First-principles data

- tetragonal Co3NiPd2Pt2 (I-4m2), on the lattice of Fe2Co3Pt2Ni: r²SCAN net magnetic moment 1.04 μB per atom
- orthorhombic As4BePb2Zn (Fmm2): MS1 density of states within about 0.4 eV of the Fermi level 0.105 states/eV per atom
- monoclinic BrCl3O2Os2 (C2): r2SCAN+rVV10 density of states within about 0.2 eV of the Fermi level 0.249 states/eV per atom
- rhombohedral Ag3Br8Cu (R-3m), at 1 GPa: PBEsol density of states within about 0.4 eV of the Fermi level 0.824 states/eV per atom
- tetragonal Co2CuTi3 (P4/mmm): RPA@r2SCAN formation energy -0.22 eV per atom
- hexagonal Co2SbZr (P63/mmc): r²SCAN density of states within about 0.2 eV of the Fermi level 0.852 states/eV per atom, shear modulus (Hill average) 83.85 GPa, Young's modulus (Hill average) 217.1 GPa, elastic constant C11 308.9 GPa, elastic constant C12 140.2 GPa, elastic constant C13 111.4 GPa
- Hf3W (Immm): MN15-L density of states within about 0.2 eV of the Fermi level 0.902 states/eV per atom, mean Fermi velocity 3.786 10⁵ m/s
- hexagonal CuPdTi (P6/mmm): PBEsol formation energy -0.22 eV per atom
- monoclinic Ag2Al2STe3 (Pc), P1 order with 42% unlike pairs: LDA mean electron effective mass 0.14 electron masses
- rhombohedral Br6NiSr (R-3): HSE06 volume 29.8 Å³ per atom
- hexagonal CCuNS (P63mc): LAK volume 17.7 Å³ per atom [measured: CCuNS (Pbca): volume 16.53 Å³/atom (diffraction)]
- orthorhombic CMoTi2 (Cmcm): LDA theoretical band gap 0.00 eV
- Ti2MoPd (P4/mmm): HSE06 volume 15.6 Å³ per atom
- monoclinic Co3Ge2Ni3Si4 (Pm): r²SCAN theoretical band gap 0.00 eV
- hexagonal NbS8Ti7 (P-6m2): PBEsol volume 14.4 Å³ per atom
- A15 SnV3: HSE06 bulk modulus 186 GPa